First-principles data

AgGaHg₂Te₄ (I4̄2m, tetragonal), -2.4% biaxial strain parallel to (001) / HSEsol / mean atomic volume 31.2 Å³ per atom
GeSi₅Ti₂V (C2, monoclinic) / r2SCAN+SOC / mean atomic volume 13.8 Å³ per atom
ScSi₂ (I4₁/amd, tetragonal) / WC / mean atomic volume 17.1 Å³ per atom [experiment: ScSi2 (P6/mmm): volume = 15.02 Å³/atom (diffraction)]
Cl₆CsLiTe (P312, trigonal), at p = 2 GPa / GGA-PBEsol / mean atomic volume 29.0 Å³ per atom
GeSi₂VZr₂ (Cmmm, orthorhombic) / HSE / mean atomic volume 16.6 Å³ per atom
CuO₂P (I4̄2d, tetragonal) / GGA-PBEsol / mean atomic volume 11.3 Å³ per atom
L10 AlTi / r²SCAN / mean atomic volume 16.1 Å³ per atom
cubic BaFeO₃ / PET-OMat-S (machine-learned potential) / mean atomic volume 13.1 Å³ per atom [experiment: BaFeO3 (R3m): volume = 13.08 Å³/atom (293 K, diffraction)]
Cu3Au-type Ni₃Pt, -1% biaxial strain parallel to (110) / PET-OMat-S (machine-learned potential) / mean atomic volume 12.0 Å³ per atom
Au₆HgPt₃Zn₂ (Cmm2, orthorhombic) / BEEF-vdW / mean atomic volume 17.6 Å³ per atom
PPt₅Zn (P4/mmm, tetragonal) / TM / mean atomic volume 14.8 Å³ per atom
Nb (Fddd, orthorhombic), at p = 9 GPa / GGA-PBEsol / mean atomic volume 17.0 Å³ per atom [experiment: Nb (Im-3m) at ambient pressure: volume = 18.56 Å³/atom (diffraction)]
Al3BP3As (Pmm2), -0.75% biaxial strain in the (001) plane / GFN1-xTB (tight binding) / mean atomic volume 18.7 Å³ per atom
Au₃BaO₆Sr₂ (C2/m, monoclinic) / HSE03 / mean atomic volume 21.1 Å³ per atom
Cd3HgTe4 (R3m), at 2 GPa / PET-MAD-S 1.6 (machine-learned potential) / mean atomic volume 33.7 Å³ per atom
Sr2Pt2Ga (C2/m) / r2SCAN+SOC / mean atomic volume 23.6 Å³ per atom
Bi₂Se₂Te (Cm, monoclinic) / PET-OMAD-S+D3(BJ) (machine-learned potential) / mean atomic volume 28.1 Å³ per atom [experiment: Bi2Se2Te (R-3m): volume = 29.43 Å³/atom (diffraction)]
Ag₂KO₄Rb (Amm2, orthorhombic) / GGA-PBEsol / mean atomic volume 20.0 Å³ per atom
CaMnP₂Rh (I4̄m2, tetragonal), +0.5% [100] uniaxial strain / GGA-PBEsol / mean atomic volume 15.0 Å³ per atom
Re₂S₂Se₄W (Cm, monoclinic) / r2SCAN+D3(BJ) / mean atomic volume 19.7 Å³ per atom
AlSn₃Ta₄V₄ (P2/m, monoclinic) / r2SCAN+D3(BJ) / mean atomic volume 16.6 Å³ per atom
Ir₇NiTa₄ (C2/m, monoclinic), +2% biaxial strain parallel to (001) / r2SCAN+rVV10+SOC / mean atomic volume 15.1 Å³ per atom
CuHgNaSSe₃Si (P1, triclinic) / SevenNet-0 (machine-learned potential) / mean atomic volume 25.2 Å³ per atom
TeZn (F4̄3m, cubic), +2.4% [001] uniaxial strain / LDA / mean atomic volume 26.8 Å³ per atom [experiment: unstrained TeZn (F-43m): volume = 28.22 Å³/atom (diffraction)]
AsO₄P (Cmcm, orthorhombic) / SevenNet-l3i5 (machine-learned potential) / mean atomic volume 14.1 Å³ per atom [experiment: AsO4P (Pnma): volume = 12.71 Å³/atom (diffraction)]
Mo₇W (I4/mmm, tetragonal) / GGA-PBEsol / mean atomic volume 15.4 Å³ per atom
CaLa₄Mg₅ (P2/m, monoclinic) / r²SCAN / mean atomic volume 30.7 Å³ per atom
ScZr3 (P4/mmm) / vdW-DF-cx / mean atomic volume 22.6 Å³ per atom
Ca₂GaSn (Amm2, orthorhombic) / r²SCAN / mean atomic volume 28.3 Å³ per atom
anti-Ruddlesden-Popper Ca₄OSb₂ (I4/mmm, tetragonal) / GGA-PBEsol / mean atomic volume 24.9 Å³ per atom [experiment: volume = 25.53 Å³/atom (diffraction)]
Mo₁₀TaTi (P1̄, triclinic) / GGA-PBEsol / mean atomic volume 15.5 Å³ per atom
AgCa₃Mg₂ (P4/mmm, tetragonal) / GGA-PBEsol / mean atomic volume 28.0 Å³ per atom